Simulation summary

We ran r2SCAN-L on AlCo2Mn (space group Fm-3m, No. 225) (biaxial ε_∥ = +1.6%, (001) plane) and found that its volume is 12 Å³/atom.
When beta-O2Pt is calculated with WC, the volume is 11 Å³/atom.
When Au6CoFe2Zr3 (space group C2/m, No. 12) is calculated with DFT (PBEsol), the volume is 16 Å³/atom.
We ran DFT (PBEsol) on Ge3S8Sn (space group P-4, No. 81) and found that its volume is 25 Å³/atom.
When MgO6TeTi (space group P312, No. 149) is calculated with HSEsol, the volume is 11 Å³/atom.
When Sb3GaPAs3 (space group R3m) is calculated with DFT (PBEsol), the volume is 30 Å³/atom.
We ran DFT (PBEsol) on GeIrTi (space group P6_3/mmc, No. 194) and found that its volume is 15 Å³/atom.
We ran MACE-MPA-0 (machine-learned potential) on AgCu5O2 (space group Cm, No. 8) and found that its volume is 12 Å³/atom.
When BaCa3SrTe5 (space group Cm, No. 8) is calculated with BEEF-vdW, the volume is 37 Å³/atom.
We ran r2SCAN meta-GGA on YFe2GeSi (space group I4mm) (-0.75% biaxial strain in the (001) plane) (remark: doubtful: it relaxed to a cell whose proportions differ from the given one's by over 8%) and found that its volume is 16 Å³/atom.
We ran r2SCAN meta-GGA on Au2HgCl2Br2 (space group C2) and found that its volume is 29 Å³/atom.
When CoGa3Ni2 (space group P4/mmm, No. 123) (pressurized to 8 GPa) is calculated with OFR2, the volume is 11 Å³/atom.
We ran PET-OMat-S (machine-learned potential) on IrPS (space group P2_13, No. 198) and found that its volume is 15 Å³/atom.
We ran DFT (PBEsol) on HfInRu2 (space group Immm, No. 71) and found that its volume is 16 Å³/atom.
We ran DFT-LDA on Br4CaSr (space group Cmmm, No. 65) and found that its volume is 34 Å³/atom.
When O3Rb2Te (space group P321, No. 150) is calculated with DFT (PBEsol), the volume is 23 Å³/atom. Experimentally, O3Rb2Te (C2/m) has a volume of 22.73 Å³/atom (diffraction).
We ran HSEsol on Ti3Zn2Si (space group P4/mmm) and found that its volume is 15 Å³/atom.
When AuBe2GaSe4 (space group I-42m, No. 121) is calculated with r2SCAN meta-GGA, the volume is 21 Å³/atom.
We ran rVV10 on O4Sn3Zn (space group Amm2, No. 38) (biaxial ε_∥ = -2%, (001) plane) and found that its volume is 18 Å³/atom.
When Ga4P2AsSb (space group Pmm2) is calculated with HISS, the volume is 22 Å³/atom.
We ran BEEF-vdW on Cl6KMgRh (space group P312, No. 149) and found that its volume is 27 Å³/atom.
When CsCd2GaSe4 (space group I-42m) is calculated with PET-OMAD-S (machine-learned potential), the volume is 29 Å³/atom.
When Ca2MgNSb (space group P4/mmm, No. 123) is calculated with optPBE-vdW, the volume is 21 Å³/atom.
When Au2S3Si (space group Cc, No. 9) is calculated with r2SCAN meta-GGA, the volume is 22 Å³/atom.